Simulation summary

formula; space group; system; functional; remark; result; experimental value
LiLa2NbO6(010) surface; P21/c; 5.8 Å film; DFT-r2SCAN; -; theoretical energy band gap 3.9 eV; -
Pt3Cu4; I4/mmm; -; DFT-PBEsol; without LO-TO splitting; ω_max(Γ) 249 cm⁻¹; -
La4PoTe3; Pm-3m; neutral La vacancy (next to 6 Te), 32-atom cell; DFT-PBEsol; -; DOS near EF (about ±0.4 eV) 0.641 states/eV per atom; -
Sr2AgAl(010) surface; P21/m; 11.6 Å film; DFT-HSE06; -; theoretical energy band gap 0.0 eV; -
NbAg; Pm-3m; -; RPA@r2SCAN; -; ΔH_mix from the Im-3m end members Nb and Ag 490.7 meV atom⁻¹; -
Ca6TiO8; Fm-3m; neutral V_O (5-fold site), 30-atom cell, from the pure elements; DFT-r2SCAN; -; formation enthalpy 6.9 eV; -
Fr3YLu2S6; C2/m; -; DFT-PBEsol; -; volume 28 A^3/atom; -
LaAgSeTe; R-3m; (11-20) surface, 11.8 Å film; r2SCAN+rVV10; -; ionisation energy 4.7 eV; -
ScNiPt3Au; R3m; -; r2SCAN+rVV10; -; DOS near EF (about ±0.4 eV) 0.633 states/eV per atom; -
CuCrGeS4; C2/m; neutral V_Ge, 28-atom cell, from the pure elements; r2SCAN+rVV10; -; formation enthalpy 3.7 eV; -
CaZnIn5; P4/mmm; Sn substituting for Zn, 1 in 4; DFT-HSE06; -; DOS near EF (about ±0.4 eV) 0.325 states/eV per atom; -
TaMo; C2/m; -; DFT-r2SCAN; -; "cell length a 9.700 Å; b-axis lattice constant 4.535 Å; c lattice constant 5.523 Å; crystallographic density Dx 13.75 g/cm3; average nearest-neighbor distance ⟨dNN⟩ 2.748 Å; conventional unit-cell parameter β 124.4 deg"; -
Sn2Ge3SeTe4; Imm2; (100) surface, 4.2 Å film; DFT-PBEsol; -; ionisation energy 4.3 eV; -
U2Ir2Sn; P4/mbm; neutral U vacancy, 30-atom cell, from the pure elements; MACE-MPA-0 (machine-learned potential); -; formation enthalpy 2.4 eV; -
ZrPtGe(11-20) surface; P63mc; 6.4 Å film; DFT-HSE06; -; DOS near EF (about ±0.2 eV) 0.549 states/eV per atom; -
TiIrPdCu; F-43m; -; DFT-PBEsol; -; lowest zone-center optical phonon frequency (negative if imaginary) 150.7 cm⁻¹; -
RhNiAuIn; F-43m; neutral Au_Ni, 32-atom cell; DFT-PBEsol; -; DOS near EF (about ±0.4 eV) 0.566 states/eV per atom; -
MoNi7; P-6m2; -; DFT-PBEsol; -; DOS near EF (about ±0.4 eV) 1.440 states/eV per atom; -
HfCu2(11-20) surface; P6/mmm; 10.6 Å film; r2SCAN+rVV10; -; E_vac − EF 4.4 eV; -
TaAu4; C2/m; -; DFT-PBEsol; -; DOS near EF (about ±0.4 eV) 0.656 states/eV per atom; -
hexagonal delafossite ScCuO2; -; -; HSEsol; -; "theoretical widest gap in the density of states around EF 3.634 eV; theoretical energy separation between the highest filled and lowest empty states 3.634 eV"; ScCuO2 (phase not stated): band gap = 3.5 eV
MgCuP; P63mc; -; AM05; -; theoretical minimum direct band gap 0.488 eV; -
RhCo4(10-11) surface; R-3m; 4.4 Å film; DFT-r2SCAN; -; surface formation energy 2.4 J/m^2; -
TiRhCu4; F-43m; Hf_Ti, 1 in 4; AM05; -; DOS near EF (about ±0.4 eV) 0.637 states/eV per atom; -
Ag2SiSe3; P21/c; -; PET-OMat-S (machine-learned potential); -; "Hill shear modulus 11.95 GPa; Young's modulus (Voigt–Reuss–Hill average) 31.51 GPa; νH 0.319; longitudinal sound speed in the polycrystalline material 2.912 km s⁻¹; shear sound speed (polycrystalline) 1.503 km s⁻¹; elastic Debye temperature θD 171.0 K"; -
α-Sb2Te3; -; -; r2SCAN+rVV10; -; "cell length a 4.289 Å; c lattice constant 31.02 Å"; a = 4.267, c = 30.451 Å (Bi2Te3-type rhombohedral, 300 K, hexagonal setting, neutron powder diffraction)
AlB2; P6/mmm; Si_Al, 1 in 8; DFT (LDA); -; DOS near EF (about ±0.4 eV) 0.129 states/eV per atom; -
MgHfN2; P3m1; -; DFT-PBEsol; doubtful; hole effective mass (harmonic mean over directions) 0.502 m_e; -
NbPd9Al2; P4/mmm; neutral V_Pd (site 2 of 4), 48-atom cell, from the pure elements; DFT-PBEsol; -; formation enthalpy 1.8 eV; -
BaH4O2Br2; C2/c; S substituting for O, 1 in 16; SevenNet-l3i5 (machine-learned potential); -; substitution energy E_sub 3.2 eV; -
WAs2; C2/m; Sn_W, 16.7% Sn; DFT-r2SCAN; -; DOS near EF (about ±0.4 eV) 0.441 states/eV per atom; -
CdHg4ZnS6; Cm; -; DFT-HSE06; -; "cell length a 7.136 Å; b-axis lattice constant 12.37 Å; c lattice constant 7.140 Å; crystallographic density Dx 6.552 g/cm3; average nearest-neighbor distance ⟨dNN⟩ 2.471 Å; conventional unit-cell parameter β 109.4 deg"; -